DFT results

DFT-PBEsol run on NbAl3 (space group I4/mmm), on the lattice of CuAl3 finished: calculated energy band gap = 0.00 eV [measured: unstrained NbAl3 (phase not stated): band gap 0 eV (metallic, no gap)]
GW (G0W0 from PBE) run on NaHF2 (space group I4/mcm) finished: calculated energy band gap = 11.39 eV
DFT-PBE run on wurtzite SiGe (space group P63mc), +2.4% biaxial strain in the (0001) plane finished: calculated energy band gap = 0.00 eV [measured: Si0.5Ge0.5 (alloy, amorphous): optical gap 1.45 eV (film, hydrogenated a-Si,Ge:H, about 50 at.% Ge, glow discharge, Tauc plot)]
PBE0@PBE run on YSeH (space group P-6m2), [11-20] axis strained uniaxially by +0.8% finished: calculated energy band gap = 2.86 eV
DFT-PBE run on ZnCu2O3 (space group P-3m1) finished: calculated energy band gap = 0.00 eV
DFT-PBEsol run on wurtzite ZnS (space group P6_3mc), at a pressure of 8 GPa finished: calculated energy band gap = 2.52 eV [measured: ZnS (2H, P63mc) at ambient pressure: band gap 3.91 eV (2 K, gap at Gamma)]
PBE0 run on Zn2SeTe (space group P-4m2), +1% uniaxial strain along [001] finished: calculated energy band gap = 2.37 eV [measured: unstrained ZnSe0.5Te0.5 (alloy, F-43m): band gap 2.12 eV]
DFT (r2SCAN) run on rutile-type RhO2, at a pressure of 1.5 GPa finished: calculated energy band gap = 0.00 eV
mBJ run on zinc-blende ZnSe (space group F-43m), +0.75% biaxial strain in the (001) plane finished: calculated energy band gap = 2.81 eV [measured: unstrained ZnSe (F-43m): band gap 2.8 eV (0 K)]
HSE06@PBE run on CuPt-ordered AlGaAs2 (space group R3m) finished: calculated energy band gap = 1.63 eV
DFT (r2SCAN) run on Heusler Pd2LiGe, [001] axis strained uniaxially by -2% finished: calculated energy band gap = 0.00 eV [measured: unstrained Pd2LiGe (Fm-3m): band gap 0 eV (a metal, no gap)]
DFT (r2SCAN) run on MoGeC2 (space group R3m), on the lattice of MoSiC2 finished: calculated energy band gap = 0.00 eV
WC run on cubic BP, under biaxial strain of -3% in the (001) plane finished: calculated energy band gap = 0.79 eV [measured: unstrained BP (zinc blende, F-43m): band gap 2.0 eV]
mBJ run on LiRhO2 (space group R-3m), on the lattice of LiCoO2 finished: calculated energy band gap = 2.80 eV
DFT-PBEsol run on CsCl-type LaMg finished: calculated energy band gap = 0.00 eV [measured: band gap 0 eV (a metal, no gap)]
DFT-PBE run on YKS2 (space group R-3m) finished: calculated energy band gap = 2.28 eV [measured: YKS2 (R-3m): band gap 4.01 eV (doped, band edge in photoluminescence excitation)]
DFT-PBEsol run on LiC (space group Immm) finished: calculated energy band gap = 3.14 eV
hybrid DFT (HSE06) run on GaLiO2 (space group I4_1/amd) finished: calculated energy band gap = 5.25 eV [measured: GaLiO2 (Pna21): band gap 5.2 eV]
GW (G0W0 from PBE) run on B1 RbF, at a pressure of 2 GPa finished: calculated energy band gap = 9.19 eV [measured: RbF (NaCl structure, Fm-3m) at ambient pressure: band gap 10.3 eV]
GW (G0W0 from PBE) run on Al3SbAs2 (space group I-4m2) finished: calculated energy band gap = 1.77 eV
GW (G0W0 from PBE) run on Na2O (space group Fm-3m) finished: calculated energy band gap = 3.66 eV
SCC-DFTB (tight binding) run on Ag (space group Fm-3m), +4.5% shear strain between [001] and [110] finished: calculated energy band gap = 0.00 eV [measured: unstrained Ag (Fm-3m): band gap 0 eV (a metal, no gap)]
hybrid DFT (HSE06) run on TiAlCN (space group P3m1) finished: calculated energy band gap = 0.74 eV
SCAN run on antifluorite Mg2Ge (space group Fm-3m) finished: calculated energy band gap = 0.36 eV [measured: band gap 0.54 eV (antifluorite, 298 K)]